Simulation summary

Compound  Space group  Case  experiment  Functional  Remark  Formation energy [eV/atom]
monoclinic Sn2Pd2AuCuAg2  Pm  2 + 2 superlattice  -  MACE-MPA-0 (machine-learned potential)  -  -0.18
wurtzite GaSb  P63mc  -  GaSb (F-43m): formation enthalpy = -41.9 kJ/mol, or -0.217 eV per atom  WC  doubtful: it includes the strain energy of another functional's geometry  -0.12
orthorhombic ordered Mg0.5Zn0.5Se  Pmc21  1 + 1 superlattice  -  DFT (PBEsol)  -  -0.93
chalcopyrite AlAgSe2  -  -  -  DFT (PBE)  -  -0.62
Ni2GeAl  P4/mmm  -  -  DFT (PBE)  -  -0.37
tetragonal Sr4As2O  I4/mmm  -  -  DFT (PBEsol)  -  -1.65
Ga2PSb  Cm  -  -  PET-OMAD-S (machine-learned potential)  -  -0.20
hexagonal LaSrGe4  P6/mmm  1 + 1 superlattice  -  DFT (r2SCAN)  doubtful: it includes the strain energy of another functional's geometry  -0.57
trigonal Hg2CdZnS4  P3m1  2 + 2 superlattice  -  PET-OMat-S (machine-learned potential)  -  -0.40
orthorhombic HfGeSi  F222  -  -  DFT (PBE)  -  -0.46
orthorhombic ordered Sn0.25Ge0.75  Pmn21  -  -  DFT (PBEsol)  -  0.04
InGaNAs  Pmm2  -  -  SCAN  doubtful: it includes the strain energy of another functional's geometry  -0.05
ScGe2SbS5  -  sheet  -  PET-MAD-S 1.6 (machine-learned potential)  doubtful: it includes the strain energy of another functional's geometry  -0.73
tetragonal Mo3Nb  P4/mmm  -  -  PET-OMAD-S (machine-learned potential)  -  -0.07
monoclinic Zr2Hf2CN3  Cm  4 + 4 superlattice  -  DFT (r2SCAN)  -  -1.82
full-Heusler InMnCu2  -  -  -  PET-OMat-S (machine-learned potential)  -  0.06
W3Re  P2/m  -  -  revPBE  doubtful: it includes the strain energy of another functional's geometry  0.08
monoclinic Bi2Na2S3Te  Cm  -  -  DFT (PBE)  -  -0.68
tetragonal WTiO4  P-421m  2 + 2 superlattice  -  DFT (r2SCAN)  doubtful: it includes the strain energy of another functional's geometry  -2.62
Cu3TeSe  Pm  2 + 2 superlattice  -  PET-OMat-S (machine-learned potential)  -  -0.07
Zn2GeSe2S2  P-42m  2 + 2 superlattice  -  PET-MAD-S 1.6+D3(BJ) (machine-learned potential)  -  -0.71
Al3Ga3P2As2Sb2  Pm  1 + 1 superlattice  -  PET-MAD-S 1.6 (machine-learned potential)  -  -0.43
rhombohedral Mo2TeSSe2  R3m  1 + 1 superlattice  -  LAK  doubtful: it includes the strain energy of another functional's geometry  -0.54
monoclinic Ni2RuPtSi2Ge2  Pm  1 + 1 superlattice  -  DFT (PBE)  -  -0.43